DFT results

With rVV10, we obtain for SiSSe [Ima2] (-1% biaxial strain in the (010) plane) (remark: doubtful: it relaxed to a cell whose proportions differ from the given one's by over 8%) an average volume per atom of 26.3 Å^3/atom.

With MS-PBEl, we obtain for AlIrTi [#189] an average volume per atom of 15.1 Å^3/atom.

Calculations on ordered Ta₀.₅Nb₀.₅Bi [#25] (+1% biaxial strain in the (010) plane) with PET-MAD-S 1.6 (machine-learned potential) yield an average volume per atom of 23.1 Å^3/atom.

With vdW-DF-cx, we obtain for BaIrRhB2 [F222] an average volume per atom of 17.1 Å^3/atom.

Calculations on ordered Mo₀.₂₅W₀.₇₅Te₂ [#187] with rVV10 yield an average volume per atom of 28.9 Å^3/atom.

Calculations on ZrBaP₂ [#166] with GAM yield an average volume per atom of 25.1 Å^3/atom.

As measured, SiS2 (I-42d) has a volume of 21.34 Å³/atom (diffraction). With DFT-LDA, we obtain for SiS2 [Pna21] an average volume per atom of 20.3 Å^3/atom.

Calculations on ordered NbAs₀.₁₂₅P₀.₈₇₅ [#35] (at 6 GPa) with r2SCAN+rVV10 yield an average volume per atom of 15.6 Å^3/atom.

With TM, we obtain for CdMgTe2 [P4/mmm] an average volume per atom of 26.5 Å^3/atom.

Measurements on NiLuSb (F-43m) find a volume of 20.04 Å³/atom (diffraction). Calculations on half-Heusler NiLuSb [#216] with DFT-LDA yield an average volume per atom of 19.0 Å^3/atom.

Calculations on ordered Sr₀.₂₅Ca₀.₇₅O [#221] with r²SCAN yield an average volume per atom of 14.7 Å^3/atom.

With r2SCAN+rVV10, we obtain for Ge₂P₂Te₅ [#164] an average volume per atom of 26.2 Å^3/atom.

With MACE-MPA-0 (machine-learned potential), we obtain for NiMn₃Lu₂Ge₄ [#21] an average volume per atom of 16.2 Å^3/atom.

Calculations on TiRuIrSn [I-4m2] with DFT-LDA yield an average volume per atom of 15.0 Å^3/atom.

Calculations on Y3MoO6 [R-3] with HSE yield an average volume per atom of 14.0 Å^3/atom.

In experiments on GeO2 (P42/mnm), the volume is 9.21 Å³/atom (diffraction). Calculations on GeO₂ (germanium(IV) oxide) [#12] with r2SCAN0 yield an average volume per atom of 9.5 Å^3/atom.

Calculations on MgRbSbCl₆ [#149] with r²SCAN yield an average volume per atom of 31.8 Å^3/atom.

With PET-MAD-S 1.6 (machine-learned potential), we obtain for Ca3Hf2ZrN6 [C2/m] an average volume per atom of 13.0 Å^3/atom.

With GGA-PBEsol, we obtain for Al₂CuIr [#123] an average volume per atom of 13.1 Å^3/atom.

With HSEsol+SOC, we obtain for Sn₂Pt₃Sr [#191] an average volume per atom of 20.4 Å^3/atom.

With BEEF-vdW, we obtain for Hg₃SSe₂ [#15] an average volume per atom of 31.4 Å^3/atom.

With r2SCAN+D3(BJ), we obtain for Zn₂HgCd₃S₆ [#156] an average volume per atom of 23.1 Å^3/atom.

Calculations on SnGeS2 [Pm] with rev-vdW-DF2 yield an average volume per atom of 23.4 Å^3/atom.

Calculations on Sn₅GeSi₃C₃ [#8] (-1% biaxial strain in the (010) plane) with CHGNet 0.3.0 (machine-learned potential) yield an average volume per atom of 20.3 Å^3/atom.

Calculations on Zn₃Mg₂S₂Se₃ [#160] with r²SCAN yield an average volume per atom of 22.7 Å^3/atom.

With SevenNet-0 (machine-learned potential), we obtain for AlB2-type Zn₂Sc an average volume per atom of 17.6 Å^3/atom.

With r²SCAN, we obtain for CaCoS2O8 [C2/m] an average volume per atom of 12.3 Å^3/atom.

Calculations on Zr₂SiAsTe₂ [#115] with r2SCAN+D3(BJ) yield an average volume per atom of 23.0 Å^3/atom.

Calculations on La3Zn2Si [P4/mmm] with r²SCAN yield an average volume per atom of 26.2 Å^3/atom.

With GGA-PBEsol, we obtain for NiMoTi₂ [#225] an average volume per atom of 14.1 Å^3/atom.

Calculations on Mg₂SiGeSe₆ [#146] with HSE yield an average volume per atom of 21.7 Å^3/atom.

Calculations on CaSrNI [#160] with r²SCAN yield an average volume per atom of 24.9 Å^3/atom.